Computed values

At the PET-OMat-S (machine-learned potential) level, AgCuAl2 [R3m] shows a lowest optical phonon at the zone centre (negative if imaginary) of 68.17 cm⁻¹.

According to MACE-MPA-0 (machine-learned potential), KYCo<sub>2</sub>O<sub>6</sub> [P4/mmm] has a volume of 11.0 Å³/atom.

According to SCAN, HfZrTi<sub>2</sub>S<sub>8</sub> [Pm] (remark: doubtful: it includes the strain energy of another functional's geometry) has a formation energy of -1.55 eV/atom.

In experiments on Rb2TeCl6 (Fm-3m), the volume is 29.66 Å³/atom (diffraction). At the r2SCAN level, vacancy-ordered double perovskite Rb<sub>2</sub>TeCl<sub>6</sub> [Fm-3m] shows a volume of 30.2 Å³/atom.

At the PBEsol level, Ta<sub>4</sub>ZrN<sub>5</sub> [P-6m2] shows a volume of 10.9 Å³/atom.

At the GW (G0W0 from PBE) level, SiC7 [P-43m] (+1% biaxial strain in the (001) plane) shows a computed band gap of 3.53 eV.

According to PBE+D3, GeSSe [P3m1] has a formation energy of -0.21 eV/atom.

According to PBE, TiSiC<sub>2</sub> [P3m1] (pressurized to 3 GPa) has a computed band gap of 1.15 eV.

At the PBE+U level, SmGdSe<sub>3</sub> [Pnma] shows a volume of 25.9 Å³/atom.

As measured, Mg (P63/mmc) has a volume of 23.24 Å³/atom (diffraction). According to r2SCAN+rVV10, hexagonal close-packed Mg has a volume of 22.3 Å³/atom.

At the MS2 level, Sn<sub>5</sub>SiGe<sub>6</sub> [P3m1] ((11-20) in-plane biaxial strain of -3%) shows a mean in-plane stress, positive in tension of -3.900 GPa.

At the r2SCAN level, BaAu<sub>2</sub> [P6/mmm] shows a formation energy of -0.83 eV/atom.

According to SevenNet-l3i5 (machine-learned potential), Zr2Ni8AgGa [R3m] (-2% biaxial strain in the (0001) plane) has an energy relative to the unstrained cell of 9.846 meV/atom and a mean in-plane stress, positive in tension of -6.150 GPa.

At the r2SCAN+D3(BJ) level, NbS<sub>2</sub> [P6<sub>3</sub>/mmc] (in the unit cell of NbSe<sub>2</sub>) shows an elastic constant C33 of 8.75 GPa, an elastic constant C44 of 5.85 GPa and a Poisson's ratio (Hill average) of 0.193.

According to PBEsol, ZrSiC2 [R3m] (+2.25% uniaxial strain along [0001]) (remark: without LO-TO splitting) has a highest zone-center phonon frequency of 733 cm-1.

According to r2SCAN, WMo<sub>3</sub>Te<sub>8</sub> [Imm2] (+1.5% [001] uniaxial strain) has a computed smallest direct gap of 0.909 eV.

At the rev-vdW-DF2 level, SnMoS<sub>2</sub>Se<sub>2</sub> [P-6m2] (+3% (0001) biaxial strain, out-of-plane dimension fixed) (remark: without LO-TO splitting) shows a highest zone-center phonon frequency of 339 cm-1.

At the PBEsol level, Ca<sub>4</sub>Bi<sub>2</sub>O [I4/mmm] (+3% [001] uniaxial strain) shows a mean transverse strain of -0.582 %.

According to revTPSS, SnPbSSe [P3m1] has a formation energy of -0.45 eV/atom.

According to LDA, AgCu<sub>2</sub>Sn [P-6m2] ((0001) in-plane biaxial strain of -1.6%) has a volume of 16.6 Å³/atom.

According to mBJ, Hf<sub>3</sub>ZrO<sub>8</sub> [I-42m] (-3% [001] uniaxial strain) has a mean electron effective mass of 1.21 m_e.

According to PBEsol, a sheet of BiOCl has an electron affinity of 4.62 eV.

At the HSE06+D3(BJ) level, an atomically thin sheet of Au<sub>2</sub>AlGaSe<sub>2</sub>Te<sub>2</sub> shows a computed band gap of 0.72 eV.

At the GFN1-xTB (tight binding) level, Al<sub>5</sub>P<sub>4</sub>As [Cm] shows a bulk modulus of 69 GPa.

At the r2SCAN level, CaIrO<sub>3</sub> [Cmcm] (pressurized to 16 GPa) (remark: doubtful) shows a density of states within about 0.2 eV of the Fermi level of 0.302 states/eV per atom and a largest spin moment on one atom of 0.602 μB.

According to PBEsol, YInO<sub>3</sub> [R32] has a mean electron effective mass of 0.32 m_e.

At the PBEsol level, MgBeO<sub>2</sub> [P3m1] (+1.5% [1-100] uniaxial strain) shows a computed band gap of 4.46 eV.

At the PBEsol level, CuGaS<sub>2</sub> [P3m1] ((0001) in-plane biaxial strain of -1%) (remark: doubtful) shows a density of states within about 0.2 eV of the Fermi level of 0.095 states/eV per atom and a mean in-plane stress, positive in tension of -1.586 GPa.

At the PBEsol level, SrSc2TiO6 [Imm2] (on the lattice of BaSc2TiO6) shows a static dielectric constant of 21.9.

According to HSE06, NaSrIn<sub>3</sub>P<sub>4</sub> [P-43m] (+3% (001) biaxial strain, out-of-plane dimension fixed) has a computed smallest direct gap of 0.637 eV.

According to WC, TaMnNiAl [F-43m] (on the lattice of TaMnIrAl) has a net magnetic moment of 0.00 μB/atom.

According to LDA, C15b Laves phase MgCu<sub>4</sub>Sn (-2% [110] uniaxial strain) has a density of states within about 0.2 eV of the Fermi level of 0.149 states/eV per atom.